With r²SCAN, we obtain for Mg$_2$Si [Fm-3m, #225] (+1.6% uniaxial strain along [111]) a cell volume per atom of 21.3 Å^3/atom. Experiment gives unstrained Mg2Si (Fm-3m) a volume of 21.22 Å³/atom (diffraction).
With SevenNet-l3i5 (machine-learned potential), we obtain for BaMg2LaMn [P4/mmm] a cell volume per atom of 30.1 Å^3/atom.
Calculations on ordered Al$_{0.8}$Ga$_{0.2}$N [I-4m2, #119] with GGA-PBEsol yield a cell volume per atom of 10.7 Å^3/atom.
Calculations on CdGaSSb [R3m, #160] with SevenNet-l3i5+D3(BJ) (machine-learned potential) yield a cell volume per atom of 26.8 Å^3/atom.
Calculations on YFe2GeP [I4mm] with MACE-MPA-0 (machine-learned potential) yield a cell volume per atom of 14.7 Å^3/atom.
With r2SCAN+D3(BJ), we obtain for HfPtS$_4$ [P-3m1, #164] a cell volume per atom of 20.3 Å^3/atom.
Calculations on CdSn2Se3 [I4/mmm] with GGA-PBEsol yield a cell volume per atom of 25.1 Å^3/atom.
Calculations on bcc V (+0.75% uniaxial strain along [111]) with MEAM (force field) yield a cell volume per atom of 13.5 Å^3/atom. In the lab, unstrained V (Im-3m) shows a volume of 13.94 Å³/atom (diffraction).